First-principles data

At the DFT (LDA) level, Ni₆AlSn₂ (P6̄2m) shows a calculated band gap of 0.0 eV.
At the DFT-r2SCAN level, ZrTiSi2 (P21/m) (remark: doubtful: it includes the strain energy of another functional's geometry) shows a formation energy of -0.9 eV per atom.
At the rev-vdW-DF2 level, ZnSnPAs (Pmm2) (uniaxial strain ∥ [010]: +1%) (remark: without LO-TO splitting) shows a highest zone-center phonon frequency of 300 cm⁻¹.
At the MACE-MPA-0 (machine-learned potential) level, Mg3InGaO6 (R3m) shows a lowest optical phonon at the zone centre (negative if imaginary) of 58.56 cm⁻¹.
According to DFT-PBE, Ba₂CaWO₆ (barium calcium tungstate) (I4/m) (biaxial ε_∥ = +2.4%, (110) plane) (remark: doubtful) has a hole mass (harmonic mean over directions) of 7.001 m_e.
At the PET-OMat-S (machine-learned potential) level, RuCoNiSi₆ (P3m1) shows a bulk modulus of 151 GPa.
According to revTPSS, MgSn3O4 (Amm2) (remark: doubtful: the cells may differ in a second way, such as a distortion that only some of them made, so their differences needn't come from the stated change) has a calculated smallest direct gap of 0.611 eV.
According to MACE-MPA-0+D3(BJ) (machine-learned potential), In₈Te₂Se₃S₃ (P3m1) has a formation energy of -0.5 eV per atom.
According to LAK, HfZrGe₂O₈ (I4̄) (remark: doubtful: it includes the strain energy of another functional's geometry) has a formation energy of -2.9 eV per atom.
At the DFT-PBEsol level, GeSi₂P₄ (P2₁/m) shows a mean distance from the P site to its 3 nearest neighbours of 2.285 Å.
According to DFT-r2SCAN, γ-Na₂Ti₃Cl₈ has a formation energy of -1.8 eV per atom.
At the DFT-PBEsol level, Cs4MgAs2Cl12 (R-3m) shows a hole mass (harmonic mean over directions) of 1.838 m_e.
At the PBE+D3(BJ)+U level, a 2D sheet of CuSnO₂ (remark: doubtful) shows a work function of 5.3 eV.
According to optB88-vdW, Ti7C2N5 (C2/m) (C2/m order with 43% unlike pairs) (remark: doubtful: it includes the strain energy of another functional's geometry) has an energy relative to the C2/m order with 52% unlike pairs of 3.127 meV/atom.
At the DFT-PBEsol level, GaAl₂B₃N₆ (Cm) (+3% axial strain along [100] at fixed cross-section) shows a mean distance to the nearest neighbour of 1.675 Å, a shortest distance from Ga to its first shell of neighbours of 1.855 Å and a longest distance from Ga to its first shell of neighbours of 1.918 Å.
At the DFT-PBE level, MgZnO₂ (P3m1) shows a mean electron effective mass of 0.26 electron masses.
At the Stillinger-Weber (force field) level, R8 Si (R-3) (+1% uniaxial strain along [0001]) (remark: without LO-TO splitting) shows a highest zone-center phonon frequency of 540 cm⁻¹. Measurements on unstrained Si (diamond cubic, Fd-3m) find a highest zone-centre phonon of 520 cm⁻¹ (single crystal, micro-Raman).
According to DFT-PBEsol, NbAg (P6₃/mmc) has a density of 8.479 g/cm³, a mean distance to the nearest neighbour of 2.682 Å, a lattice constant a of 4.156 Å, a lattice constant c of 5.258 Å and a mean distance from the Ag site to its 8 nearest neighbours of 2.709 Å.
According to r2SCAN+D3(BJ), zinc-blende cuprous chloride has a mean electron effective mass of 0.27 electron masses. Experiment gives it an electron mass of 0.5 m_e (quoted handbook value).
According to DFT-PBEsol, body-centered cubic molybdenum (uniaxial strain ∥ [111]: -1.2%) has a lattice constant a of 3.123 Å, a density of 10.46 g/cm³, a mean distance to the nearest neighbour of 2.676 Å, a shortest distance from Mo to its first shell of neighbours of 2.676 Å, a longest distance from Mo to its first shell of neighbours of 2.714 Å and a mean transverse strain of 0.378 %. In experiments on unstrained Mo (Im-3m), a = 3.147 Å (powder, 298 K, X-ray diffraction). In experiments on unstrained Mo (bc cubic, Im-3m), the density is 10.2 g/cm³ (293 K).
According to GFN1-xTB (tight binding), CuPt-ordered InGaP₂ (R3m) has a volume of 24 Å³ per atom.
At the PW91 level, a 2D sheet of HfZrO₄ (HZO) (uniaxial strain ε_yy = +2%, y in-plane and ⊥ shortest lattice vector) shows an ionization potential of 8.1 eV.
At the MACE-MPA-0+D3(BJ) (machine-learned potential) level, In₃GaSe₂S₂ (P3m1) shows a lowest optical phonon at the zone centre (negative if imaginary) of 21.36 cm⁻¹.
At the CHGNet 0.3.0 (machine-learned potential) level, Zn₂SeS (P4̄m2) (biaxial ε_∥ = -1%, (001) plane) shows a volume of 22 Å³ per atom.
According to DFT-PBE, NbMoO₅ (Amm2) (biaxial ε_∥ = -2.25%, (001) plane) (remark: doubtful) has a net magnetic moment of 0.0 μB per atom.
According to PW91, zinc-blende gallium(III) phosphide (uniaxial strain ∥ [110]: -2%) has a hole mass (harmonic mean over directions) of 0.224 m_e. In experiments on unstrained GaP (cubic, F-43m), the hole mass is 0.6 m_e.
According to DFT-PBE, Dy2Fe5Ge8 (P-3m1) has a formation energy of -0.3 eV per atom.
At the PET-MAD-S 1.6 (machine-learned potential) level, TaSi (I4₁md) shows a shear modulus (Hill average) of 99.33 GPa, a Young's modulus (Hill average) of 248.4 GPa, an elastic constant C11 of 264.6 GPa, an elastic constant C12 of 164.8 GPa, an elastic constant C13 of 103.9 GPa and an elastic constant C33 of 235.7 GPa.
According to PBE+D3(BJ), 1T-titanium ditelluride (P3̄m1) has a volume of 25 Å³ per atom. In experiments on it, the volume is 26.76 Å³/atom (diffraction).
At the DFT-PBEsol level, TaTi₃Si₃Ge (Pm) shows a lattice constant a of 4.417 Å, a lattice constant b of 3.580 Å, a lattice constant c of 7.517 Å, a density of 6.725 g/cm³, a mean distance to the nearest neighbour of 2.575 Å and a β of the conventional cell of 90.09 °.
At the PBE+D3+SOC level, CdHgSe₂ (R3m) shows a formation energy of -0.4 eV per atom.
According to PET-MAD-S 1.6 (machine-learned potential), L12 AuCu₃ (under +2.25% shear between [110] and [001]) has an energy relative to the unstrained cell of 1.356 meV/atom and a shear stress of 1.554 GPa.